First-principles data

CoV in Pm-3m by DFT (r2SCAN) → cell length a 2.889 Å, ρ_calc 7.567 g cm⁻³, nearest-neighbor distance averaged over all atoms 2.502 Å, shortest interatomic distance 2.502 Å
stannite Cu2FeSnS4, Mn dopant on a Cu site, 1 in 8 by DFT (r2SCAN) (remark: not the ground state) → cell length a 5.470 Å, cell parameter along the c axis 10.72 Å, mean dopant-site bond length (CN = 4) 2.408 Å, atomic volume change ΔΩ/Ω0 1.795 %
SiO2 in I41/amd, N substituting for O (site 1 of 3), 3.12% N by hybrid DFT (HSE06) → cell length a 7.104 Å, cell parameter along the c axis 17.65 Å, mean dopant-site bond length (CN = 2) 1.694 Å, atomic volume change ΔΩ/Ω0 -1.055 %
ordered Zr0.75Ti0.25Se2 in R-3m, vanadium dopant on a Zr site, 1 in 6 by r2SCAN+D3(BJ) → cell length a 7.370 Å, cell parameter along the c axis 18.87 Å, mean dopant-site bond length (CN = 6) 2.564 Å, atomic volume change ΔΩ/Ω0 -2.647 %
InGa2 in Fd-3m by DFT (r2SCAN) → cell length a 7.967 Å
Hf3Ti3Ge2Si in P-62m by DFT (r2SCAN) → cell length a 6.999 Å, cell parameter along the c axis 3.709 Å, ρ_calc 8.997 g cm⁻³, nearest-neighbor distance averaged over all atoms 2.660 Å, shortest interatomic distance 2.520 Å
tolbachite (CuCl2) in C2/m by r2SCAN+D3(BJ) → cell length a 6.746 Å, length of lattice vector b 3.300 Å, cell parameter along the c axis 6.487 Å, ρ_calc 3.521 g cm⁻³, nearest-neighbor distance averaged over all atoms 2.277 Å, conventional unit cell angle β 118.6 °; vs experiment: a = 6.904, b = 3.3, c = 6.824 Å (298 K, powder X-ray diffraction, on the paper's own axes), density = 3.4 g/cm³ (tolbachite)
Sr2AgCu3Sb4 in P-4m2 by DFT (r2SCAN) → cell length a 4.610 Å, cell parameter along the c axis 10.97 Å
Ni8Sn2Sb in Immm by DFT (r2SCAN) → cell length a 3.681 Å, length of lattice vector b 7.289 Å, cell parameter along the c axis 10.97 Å
TaMoRu3Pt3 in P-6m2 by DFT (r2SCAN) → cell length a 5.547 Å, cell parameter along the c axis 4.417 Å
MgO in Fm-3m, Pd substituting for Mg, 1 in 27 by hybrid DFT (HSE06) → cell length a 4.217 Å, mean dopant-site bond length (CN = 6) 2.199 Å, atomic volume change ΔΩ/Ω0 1.101 %
Pb2GeSe3 in C2/m by DFT-PBEsol → cell length a 7.251 Å, length of lattice vector b 12.63 Å, cell parameter along the c axis 4.164 Å, ρ_calc 7.700 g cm⁻³, nearest-neighbor distance averaged over all atoms 2.894 Å, mean Se–neighbor distance (6 nearest neighbors) 2.967 Å
SrScCuSSe2 in Cmcm by DFT (r2SCAN) → cell length a 3.939 Å, length of lattice vector b 13.29 Å, cell parameter along the c axis 9.926 Å, ρ_calc 4.934 g cm⁻³, nearest-neighbor distance averaged over all atoms 2.527 Å, shortest interatomic distance 2.329 Å
Zn2SiF8 in C2/m by hybrid DFT (HSE06) → cell length a 8.798 Å, length of lattice vector b 6.511 Å, cell parameter along the c axis 4.250 Å, ρ_calc 4.240 g cm⁻³, nearest-neighbor distance averaged over all atoms 1.797 Å, conventional unit cell angle β 89.80 °
ordered GaP0.25As0.75 in P-4m2, N dopant on a P site, 1 in 4 by DFT (r2SCAN) → cell length a 3.934 Å, cell parameter along the c axis 11.05 Å, mean dopant-site bond length (CN = 4) 2.069 Å, atomic volume change ΔΩ/Ω0 -3.236 %
GeAsSe in C2/m by HSE06+D3 → cell length a 11.69 Å, length of lattice vector b 3.837 Å, cell parameter along the c axis 6.794 Å, ρ_calc 4.951 g cm⁻³, nearest-neighbor distance averaged over all atoms 2.403 Å, conventional unit cell angle β 94.46 °; vs experiment: GeAsSe (orthorhombic): density = 5.03 g/cm³ (calculated from X-ray cell)
A15 Mo3Ge in Pm-3n, Cu dopant on a Ge site, 1 in 8 by DFT-PBEsol → cell length a 4.901 Å, mean dopant-site bond length (CN = 12) 2.722 Å, atomic volume change ΔΩ/Ω0 -0.402 %
YZnIn6 in P4/mmm by DFT (r2SCAN) → cell length a 6.677 Å, cell parameter along the c axis 4.325 Å
B4P2AsSb in P-4m2 by DFT (r2SCAN) → cell length a 3.368 Å, cell parameter along the c axis 9.603 Å
La3Y2Se6 in C2/m, S dopant on a Se site (next to 3 Y), 1 in 18 by r2SCAN+D3(BJ) → cell length a 7.253 Å, length of lattice vector b 4.188 Å, cell parameter along the c axis 20.48 Å, mean dopant-site bond length (CN = 3) 2.639 Å, atomic volume change ΔΩ/Ω0 -0.460 %
Mo8P5 in Pm, Sb substituting for P (site 3 of 5), 1 in 10 by DFT (r2SCAN) → cell length a 6.582 Å, length of lattice vector b 3.298 Å, cell parameter along the c axis 9.401 Å, mean dopant-site bond length (CN = 7) 2.686 Å, atomic volume change ΔΩ/Ω0 3.242 %
rock-salt ZrC in Fm-3m, Sc dopant on a Zr site, 1 in 16 by DFT (r2SCAN) → cell length a 4.709 Å, mean dopant-site bond length (CN = 6) 2.368 Å, atomic volume change ΔΩ/Ω0 -0.179 %
ordered Sn0.5Ge0.5SSe in P3m1 by r2SCAN+D3(BJ) → cell length a 3.626 Å, cell parameter along the c axis 12.09 Å
Sc2FeC2 in C2/m, Ni dopant on a Fe site, 1 in 6 by DFT-PBEsol → cell length a 10.15 Å, length of lattice vector b 4.603 Å, cell parameter along the c axis 6.229 Å, mean dopant-site bond length (CN = 3) 1.907 Å, atomic volume change ΔΩ/Ω0 0.269 %